DFT results

Q: What does PBEsol give for an Er_Ti center in TiO2 [No. 62] (1 out of 8)?
A: The substitution energy is 2.18 eV.

Q: What does PBEsol give for a (010) slab of Ca4CTeI2 [No. 12] (t_film = 8.3 Å)?
A: The electron affinity (EA) is 1.65 eV.

Task: estimate the PBE+D3(BJ) result for an ultrathin sheet of PtSSe [No. 11] (1-layer slab).
Answer: mean nearest-neighbour distance 2.430 Å, thickness d from the bottommost to the topmost atom 2.667 Å, a-axis length 3.617 Å and lattice constant b 6.271 Å

Task: estimate the r²SCAN result for RbH2PO4 [No. 11] (remark: doubtful: it includes the strain energy of another functional's geometry).
Answer: E_f -1.98 eV atom⁻¹
Measurements on RbH2PO4 (I-42d) find a formation enthalpy of -1569.7 kJ/mol (298 K).

Task: estimate the HSE06@PBE result for a (100) slab of K2NiF4-type Ba2ZrS4 (t_film = 9.9 Å).
Answer: calculated direct band gap 2.545 eV

Q: What does PBE give for the (100) surface of MgCoO2 [Pmn21] (6.6 Å film) (remark: not the ground state)?
A: The mean nearest-neighbour distance is 1.895 Å, the slab thickness d between the centres of the outermost atoms is 4.862 Å and the shortest interatomic contact is 1.829 Å.

Q: What does MACE-MPA-0 (machine-learned potential) give for chalcopyrite MgSnP2?
A: The maximum zone-centre vibrational frequency of the computational cell is 343.1 1/cm.

Task: estimate the AM05 result for a (110) slab of SrCaN [No. 10] (t_film = 6.3 Å).
Answer: N(E) within ~0.2 eV of EF 0.425 states/eV per atom

Q: What does PBEsol give for the (11-20) surface of InBAs2 [R3m] (5.7 Å film)?
A: The surface formation energy is 0.20 J/m^2.

Q: What does r²SCAN give for a slab cut parallel to the (11-20) plane of CoPdNi (~8 Å thick, outermost Pd replaced by Pt)?
A: The net magnetization is 1.04 μ_B/atom.

Task: estimate the PET-OMAD-S (machine-learned potential) result for Ti2ZrTaGe4Si4 [No. 21].
Answer: bulk modulus B 133 GPa

Task: estimate the MACE-MPA-0+D3(BJ) (machine-learned potential) result for a (10-10) slab of ordered Mg0.5Zn0.5O [No. 166] (t_film = 4.4 Å).
Answer: surface formation energy 2.30 J/m^2

Q: What does rev-vdW-DF2 give for a neutral Ta vacancy (3-fold site) in Ta3AlC2 [P63/mmc] (48-atom cell, from the pure elements) (remark: doubtful: it includes the strain energy of another functional's geometry)?
A: The ΔEf is 3.65 eV.

Q: What does r2SCAN+D3(BJ) give for the (11-20) surface of CsSbF6 [R-3] (11.3 Å film)?
A: The electron affinity (EA) is 3.76 eV.

Q: What does PBEsol+D3 give for ordered Cd0.25Hg0.75Te [No. 215] (remark: doubtful: it includes the strain energy of another functional's geometry)?
A: The excess enthalpy over a mechanical mixture of F-43m CdTe and F-43m HgTe is 3.640 meV/atom.

Task: estimate the r²SCAN result for the (100) surface of SiC [Ama2] (4.3 Å film).
Answer: work function 4.93 eV
In the lab, SiC (phase not stated) shows a work function of 4.4 eV.

Task: estimate the PBE result for a (100) slab of ordered Si0.5Ge0.5O2 [No. 4] (t_film = 13.0 Å).
Answer: VBM depth below vacuum 6.52 eV

Q: What does PW91 give for a (001) slab of orthorhombic Ni3Sn2 (t_film = 12.3 Å)?
A: The N(E) within ~0.2 eV of EF is 0.676 states/eV per atom.

Q: What does PBEsol give for a (110) slab of Fe5PtNi4 [No. 123] (t_film = 7.2 Å)?
A: The net magnetization is 1.69 μ_B/atom.

Task: estimate the PBE result for a neutral Tl vacancy in TlInS2-II [R-3m] (28-atom cell).
Answer: calculated largest eigenvalue gap in the neighborhood of the Fermi level 0.692 eV and calculated gap between the highest occupied and lowest unoccupied levels 0.000 eV
When undoped TlInS2 (C2/c) is measured, the band gap is 2.2 eV (indirect).

Task: estimate the r2SCAN+D4 result for the (010) surface of Mg2Zn3Te5 [R3m] (6.6 Å film).
Answer: VBM depth below vacuum 5.72 eV

Q: What does rev-vdW-DF2 give for an ultrathin sheet of CuFeCl4 [No. 12] (2 layers thick)?
A: The cleaving energy is 0.23 J/m^2.

Task: estimate the LDA result for a (001) slab of rock-salt YAs (t_film = 17.5 Å).
Answer: work function 4.37 eV

Q: What does PBE give for ordered HfSn0.5Si0.25Ge0.25O4 [No. 47]?
A: The mean atomic volume is 11.8 A^3/atom.

Task: estimate the PBEsol result for a neutral Cr_Au center in AuCrS2 [No. 166] (cell size N_atoms = 32).
Answer: mean radial displacement of the defect's first coordination shell (positive outward) -0.029 Å and largest atomic shift in the host crystal 0.171 Å

Task: estimate the HSE06@PBE result for a (100) slab of Zn3SSe2 [No. 36] (t_film = 17.6 Å).
Answer: VBM depth below vacuum 6.51 eV

Q: What does PW91 give for the (311) surface of Nb [Im-3m] (5.5 Å film)?
A: The work function is 3.64 eV.
Measurements on the (311) surface of Nb (Im-3m) find a work function of 4.29 eV ((311) face).

Q: What does PBEsol give for Pb3ZrTi2O9 [Pmm2]?
A: The calculated largest eigenvalue gap in the neighborhood of the Fermi level is 2.055 eV and the calculated gap between the highest occupied and lowest unoccupied levels is 2.055 eV.

Task: estimate the PET-OMAD-S+D3(BJ) (machine-learned potential) result for a (10-11) slab of rh-In2O3 (t_film = 6.9 Å).
Answer: surface formation energy 1.29 J/m^2

Task: estimate the PET-OMAD-S+D3(BJ) (machine-learned potential) result for an ultrathin sheet of YBi2SbS6 [No. 8] (2 layers thick).
Answer: cleaving energy 0.53 J/m^2

Q: What does TPSS give for a (100) slab of Cd2ZnS2Se [No. 119] (t_film = 4.1 Å)?
A: The VBM depth below vacuum is 5.61 eV.

Task: estimate the PBE result for a (001) slab of Ni2Cu3 [No. 12] (t_film = 4.0 Å).
Answer: work function 4.60 eV